| Crystal | Space group | System | experimental value | Method | Remark | V/N [Å³/atom] |
|---|---|---|---|---|---|---|
| ordered Mg<sub>0.25</sub>Cd<sub>0.25</sub>Zn<sub>0.5</sub>S | Pm, monoclinic | - | - | RPBE+D3 | - | 21.7 |
| VSe | Cmcm | - | VSe (P63/mmc): volume 16.59 Å³/atom (diffraction) | PET-OMat-S (machine-learned potential) | doubtful: it relaxed to a cell whose proportions differ from the given one's by over 8% | 17.9 |
| M'-yttrium orthotantalate | P2/c, monoclinic | - | volume 12.22 Å³/atom (diffraction) | GGA-PBE | - | 12.5 |
| MoSTe | F-43m, cubic | - | - | revPBE | - | 23.5 |
| Na<sub>2</sub>BiSbO<sub>6</sub> | R3, rhombohedral | - | - | r²SCAN | - | 13.6 |
| SiO2 | C2 | +1.5% biaxial strain in the (001) plane | unstrained SiO2 (P3121): volume 12.56 Å³/atom (diffraction) | PET-OMat-S+D3(BJ) (machine-learned potential) | - | 17.5 |
| Ba2BiTaO6 | R-3 | - | - | PET-MAD-S 1.6 (machine-learned potential) | - | 15.8 |
| Ti<sub>3</sub>WIrCu<sub>5</sub> | Amm2, orthorhombic | 8 GPa | - | DFT-LDA | - | 12.6 |
| ordered ZnS<sub>0.6</sub>Se<sub>0.4</sub> | R3m, rhombohedral | - | - | GGA-PBEsol | - | 20.5 |
| Mo<sub>3</sub>Ni<sub>2</sub>Al<sub>4</sub> | C222, orthorhombic | - | - | DFT-LDA | - | 13.7 |
| layered perovskite strontium pyroniobate | Cmc2<sub>1</sub>, orthorhombic | (100) in-plane biaxial strain of -1% | unstrained Sr2Nb2O7 (Cmc21): volume 13.58 Å³/atom (diffraction) | PET-OMAD-S (machine-learned potential) | - | 13.5 |
| MoCoSi<sub>4</sub> | R-3m, rhombohedral | 1.5 GPa | - | optB88-vdW | - | 14.3 |
| LaBiGa<sub>2</sub>O<sub>6</sub> | P4/mmm, tetragonal | - | - | GGA-PBEsol | - | 11.8 |
| Co3NiGe4 | R3 | -0.8% biaxial strain in the (0001) plane | - | BLYP | - | 13.8 |
| rock-salt TiN | Fm-3m | - | volume 9.49 Å³/atom (diffraction) | DFT-LDA | - | 9.1 |
| TiSi<sub>2</sub>O<sub>6</sub> | C2, monoclinic | (001) in-plane biaxial strain of -0.75% | - | GGA-PBE | - | 15.2 |
| OsAgS<sub>3</sub> | R3c, rhombohedral | (0001) in-plane biaxial strain of +2% | - | WC | - | 17.6 |
| PbGaSnH | P3m1, trigonal | - | - | MACE-MPA-0 (machine-learned potential) | - | 21.8 |
| B2 ruthenium monosilicide | - | - | - | SevenNet-0 (machine-learned potential) | - | 12.7 |
| Ga4PAs3 | Amm2 | - | - | GGA-PBE | - | 23.0 |
| ordered NbAs<sub>0.25</sub>P<sub>0.75</sub> | C2, monoclinic | (010) in-plane biaxial strain of +2.25% | - | GGA-PBE | - | 16.9 |
| SnMoTe<sub>4</sub> | P2/m, monoclinic | - | - | r2SCAN+rVV10 | - | 29.0 |
| InFeO<sub>3</sub> | Pm-3m, cubic | - | InFeO3 (P63/mmc): volume 11.67 Å³/atom (296 K, diffraction) | PBE+U | doubtful | 11.4 |
| ordered Ca<sub>0.2</sub>Sr<sub>0.8</sub> | R-3m, rhombohedral | - | - | GGA-PBEsol | - | 49.6 |